Crystal; Space group; Case; Method; Remark; Calculated band gap [eV]; experimental value
OPdTi2Zr; No. 140; -; HISS; -; 0.0; -
Ga3InSeTe3; No. 156; -; HLE17; -; 0.9; -
Cl2MnO2Sr2; No. 139; -; LDA+U; -; 0.2; -
Bi2Cs2PbSr; No. 115; -; hybrid DFT (HSE06); -; 0.0; -
Al2O3; R3m; -; N12-SX; -; 6.6; Al2O3 (α, R-3c): band gap 8.8 eV (300 K)
vacancy-ordered double perovskite rubidium hexachlorostannate; No. 225; [001] axis strained uniaxially by -1%; RS-DDH; -; 5.5; unstrained Rb2SnCl6 (Fm-3m): optical gap 4.42 eV (powder, diffuse reflectance)
Cd3Mg2S4Se; No. 160; under biaxial strain of +0.75% in the (10-10) plane; DSH; -; 2.7; -
BrCd3I2P; No. 6; [010] axis strained uniaxially by -1.5%; DSH; -; 2.8; -
Si2GeSn; Fmm2; -; mBJ; -; 0.4; -
1T-vanadium disulfide; -; -; MS1; -; 0.0; -
InGa4P2As3; R3m; +2.4% biaxial strain in the (0001) plane, other dimensions held; TASK; -; 1.2; -
MgMn2O3; Immm; -; DFT-PBEsol; not the ground state; 0.0; -
beta-mercury sulfide; -; -; hybrid DFT (HSE06); -; 0.2; HgS (F-43m): optical gap 0.54 eV (film, absorption edge from transmission and reflection)
HfSnSe3Te; P3m1; -; MS0; -; 0.0; -
Cu4TiTe4; I-42m; -; hybrid DFT (HSE06); -; 1.6; -
KLi2Sb; No. 166; -; hybrid DFT (HSE06); -; 1.2; -
AgRh; No. 221; -; HSE12; -; 0.0; -
SrCa2F6; P-31m; +0.8% biaxial strain in the (0001) plane; HISS; -; 9.9; -
AgCd2Fe; No. 123; biaxially strained by +3% in the (001) plane, cell otherwise fixed; hybrid DFT (HSE06); -; 0.0; -
zircon-type lutetium orthovanadate; No. 141; -; DFT (r2SCAN); -; 3.3; band gap 3.8 eV (single crystal)
Rb2Cs2Zn4AsP3; Cm; -; hybrid DFT (HSE06); -; 1.2; -
Ba2CaO3; Immm; on the lattice of Ba2SrO3; DFT (LDA); -; 2.1; -
AgGa4InSe4Te4; No. 111; -; B3LYP; -; 1.5; -
CsKRb2Mg4Sb4; I4mm; -; hybrid DFT (HSE06); -; 1.6; -